## BiIn2S4Sb (#12)
DFT-PBEsol results
remark: without LO-TO splitting
ω_max(Γ): 218 1/cm

## SnGeSTe (R3m)
HSE06@PBE results
calculated min. direct gap: 0.180 eV

## BNO2, 2D slab, +0.5% in-plane uniaxial strain perpendicular to the shortest lattice vector
SevenNet-0 (machine-learned potential) results
minimum optical phonon frequency ω_min at the Γ point (imaginary modes negative): -593.3 1/cm

## GeO8Sn3 (#47)
revPBE+D3 results
average volume per atom: 12.1 A^3/atom

## AlBSb2, 2D slab
DFT-PBE results
calculated band-gap energy: 0.67 eV

## Li2N2Zr (#164), [11-20] axis strained uniaxially by +3%
DFT-PBEsol results
E_strained − E_unstrained: 8.660 meV/atom
uniaxial normal stress (compression negative): 9.369 GPa

## 3C-CSi, (001)-plane biaxial strain: +1.5%
DFT-PBEsol results
remark: without LO-TO splitting
ω_max(Γ): 770 1/cm
measured: unstrained CSi (3C (zinc blende), F-43m): highest zone-centre phonon = 797.5 cm⁻¹ (292 K, FTIR reflectance)

## Al2InP3 (#119)
DFT-PBE results
calculated band-gap energy: 1.59 eV

## Mo2SSe3 (P3m1)
GFN1-xTB (tight binding) results
remark: doubtful: it relaxed to a cell whose proportions differ from the given one's by over 8%
average volume per atom: 19.6 A^3/atom

## α-GeTe
PET-OMAD-S (machine-learned potential) results
minimum optical phonon frequency ω_min at the Γ point (imaginary modes negative): 71.79 1/cm

## HfNbAlC (P-3m1)
PET-OMat-S (machine-learned potential) results
bulk modulus B: 144 GPa

## As2In4PSb (#156), P3m1 atomic arrangement with 10% mixed pairs
DFT-PBEsol results
average volume per atom: 29.0 A^3/atom

## MnRh (Pm-3m), +1% biaxial strain in the (001) plane
revPBE results
average volume per atom: 14.4 A^3/atom
measured: unstrained MnRh (Pm-3m): volume = 14.10 Å³/atom (diffraction)

## Ga2SeTe (#187)
HSE06@PBE results
calculated band-gap energy: 0.75 eV
measured: GaTe0.5Se0.5 (alloy, monoclinic, C2/m): band gap = 1.8 eV (nanostructure, photoluminescence)

## hexagonal NTa2 (#162), [0001] axis strained uniaxially by +1.2%
DFT-PBE results
remark: doubtful
E_strained − E_unstrained: 1.793 meV/atom

## LaO3Sc (#156)
SevenNet-l3i5+D3(BJ) (machine-learned potential) results
remark: doubtful: the cell is unstable against strain in DFT
C11: 168.9 GPa
C12: 148.7 GPa
C13: 73.87 GPa
C33: 126.5 GPa
C44: 56.09 GPa

## HfZrO4 (P-4m2), at 2 GPa
DFT (r2SCAN) results
remark: doubtful
directionally averaged hole effective mass (harmonic mean): 1.614 m0

## KI (Pm-3m)
GLLB-SC results
directionally averaged hole effective mass (harmonic mean): 0.926 m0

## Fe6O16Sr4Te (#42)
PBE+U results
calculated band gap on the k-point mesh, which may exceed the true gap (0 if below 0.1 eV): 1.86 eV

## AlIn2P2Sb (#119), (001)-plane biaxial strain: +0.75%
HSE06@PBE results
calculated min. direct gap: 0.880 eV

## CdCl2 (#60)
DFT (r2SCAN) results
ΔE relative to Pnnm: 2.31 meV/atom

## PbSi3C4 (P3m1)
GW (G0W0 from PBE) results
calculated min. direct gap: 2.044 eV

## Hf2La2O7 pyrochlore
DFT (LDA) results
remark: doubtful
directionally averaged hole effective mass (harmonic mean): 0.736 m0

## Al2N3Y (#71)
rev-vdW-DF2 results
average volume per atom: 10.8 A^3/atom